With r²SCAN+rVV10, we obtain for In6WO12 in R-3, rhombohedral a maximum M2 (longitudinal acoustic mode) of 1.15 10⁻¹⁵ s³/kg, a Brillouin figure (n⁷p²/ρv)_max of 71.7 10⁻⁹ m² s/kg, a pressure coefficient of the mean refractive index of -2.47 10⁻³ per GPa and a maximum stress-optic coefficient of 5.94 per TPa.
Calculations on Cu2CdCl4 in I-42m, tetragonal (temperature: 900, bands: hse06, carriers: electrons, doping: 19) with phonons at Γ and the response to a field (r²SCAN) yield a total (electronic + ionic) dielectric constant passed to AMSET of 6.6 and a ħω_po of 20 meV.
As measured, LiAlSe2 (Pna21) has a band gap of 3.6 eV (powder, optical band gap). Calculations on lithium aluminum selenide in Pna21, orthorhombic with HSE yield a calculated bandgap of 4.18 eV.
With r²SCAN, we obtain for the (111) face of Y4Ga2O in Cmce, orthorhombic a surface energy of 1.13 J/m^2.
With phonons alone in r²SCAN, at 300 K, we obtain for Nb7B4C4 in Immm an electronic mean free path ℓ at T = 300 K of 9.7 nm and an electron-phonon resistivity ρe-ph at T = 300 K of 27.87 μΩ-cm.
With HSE, we obtain for Ho4MgS7 in C2/m, monoclinic (remark: 4f levels left out) a calculated Eg (direct) of 2.04 eV.
Calculations on the (011) face of Ag2SnTeS2 in Imm2, orthorhombic with r²SCAN yield a surface energy of 0.22 J/m^2.
Calculations on Mn5Co6Al in Cmmm with r²SCAN yield a K0 of 204 GPa.
With DD-r²SCANH with spin-orbit coupling, we obtain for Cu2CdSiTe2Se2 in Fmm2, orthorhombic a calculated bandgap of 1.07 eV.
With r²SCAN, we obtain for the (103) face of HfGeTe3 in Pnma, orthorhombic a surface energy of 0.06 J/m^2.
Calculations on Ra5Nb4O15 in P-3m1, trigonal with r²SCAN yield a shear modulus of elasticity of 56 GPa and a Young's modulus E of 145 GPa.
Calculations on Y6Pt2C in C2/m, monoclinic with HSE yield a density of 6.99 g cm⁻³ and an energy above the lowest-energy combination of other phases of 50 meV atom⁻¹.
Calculations on Sc4CoGe8 in Pmm2, orthorhombic with r²SCAN, from the optical spectrum yield a free-carrier plasma energy of 3.78 eV.
Calculations on the (310) surface of Hg3ZnS4 in P-43m with r²SCAN+rVV10 (remark: perhaps lowered by a distortion) yield a surface energy of 0.43 J/m^2.
Calculations on ZnCoTe3O8 in C2, monoclinic with PBEsol+DMFT at 600 K with no U on the anions yield a DMFT absorption onset (α = 5 μm⁻¹) in the insulating state of 3.4 eV, an α_DMFT(λ = 633 nm) of 0.0 per μm, a DMFT reflectance at 633 nm of 16 %, a paramagnetic band gap in the DMFT optical calculation of 2.4 eV and a solar absorptance αs of the 200 nm insulating film (DMFT) of 5 %.
With r²SCAN+rVV10, we obtain for Y3CBi in Pm-3m, cubic a volume of 23.5 Å³ per atom.
With HSEsol, we obtain for SrSn3S4 in Pm, monoclinic a calculated Eg (direct) of 1.03 eV, a calculated Eg^SOC of 0.92 eV, a density of 4.89 g cm⁻³ and an energy above the lowest-energy combination of other phases of 33 meV atom⁻¹.
Calculations on Ca2GaSnN in P4/mmm, tetragonal with HSE yield a calculated bandgap of 0.00 eV.
Calculations on Li2Pd2Si in Fddd with phonons alone in r²SCAN, at 300 K yield an electron MFP at 300 K (r²SCAN, incl. SOC correction if any) of 11.1 nm and a phonon-limited electrical resistivity at 300 K (r2SCAN, including any spin-orbit correction) of 15.38 μΩ-cm.
With r²SCAN, from the Fermi surface, we obtain for ScZr4N in C2/c, monoclinic a mean free-carrier plasma frequency ωpl of 2.00 eV.
Calculations on SrErCd4 in P6/mmm, hexagonal with r²SCAN with the coupling to phonons yield a Sommerfeld constant γ from r2SCAN of 8.04 mJ/(mol K²).
Calculations on Ni4AlSi3 in R3 with GGA-PBEsol yield a shear modulus of elasticity of 69 GPa and a Young's modulus E of 185 GPa.
Calculations on potassium orthovanadate in I-42m, tetragonal with HSE yield a calculated bandgap of 5.46 eV.
With HSE, we obtain for ordered BeSnAs1.5P0.5 in C2, monoclinic a calculated Eg (direct) of 1.55 eV.